Simulation summary

Q: What does GGA-PBE give for HfZrCO (space group P3m1, No. 156)?
A: The volume is 12.5 Å³ per atom.

Task: estimate the r²SCAN result for TiMo$_2$CN$_2$ (space group P$\bar{6}$m2, No. 187).
Answer: density of states within about 0.2 eV of the Fermi level 0.340 states/eV per atom

Q: What does r²SCAN give for Ag$_3$Cu$_3$Sn$_2$ (space group P$\bar{6}$m2, No. 187)?
A: The volume is 16.6 Å³ per atom.

Q: What does PW91+SOC give for NaTaN$_2$ (space group R$\bar{3}$m, No. 166) (remark: doubtful)?
A: The hole mass (harmonic mean over directions) is 0.340 m_e.

Task: estimate the GGA-PBEsol result for WTiC$_2$ (space group P$\bar{4}$m2, No. 115).
Answer: density of states within about 0.2 eV of the Fermi level 0.445 states/eV per atom, mean Fermi velocity 4.839 10⁵ m/s, Drude plasma energy (mean over directions) 4.848 eV, Drude plasma energy (in the basal plane) 5.213 eV, Drude plasma energy (along c) 4.021 eV and resistivity times mean free path, ρλ (mean over directions) 10.97 10⁻¹⁶ Ω m²

Task: estimate the SevenNet-0 (machine-learned potential) result for AuAg$_2$Sn (space group P3m1, No. 156) (remark: without LO-TO splitting).
Answer: highest zone-center phonon frequency 143 cm⁻¹

Task: estimate the GGA-PBEsol result for Mg8SiGe3 (space group Pm-3m).
Answer: formation energy -0.25 eV per atom

When ZnGeAs2 (I-42d) is measured, the volume is 22.40 Å³/atom (diffraction).
Q: What does GGA-PBE give for chalcopyrite ZnGeAs$_2$?
A: The volume is 23.5 Å³ per atom.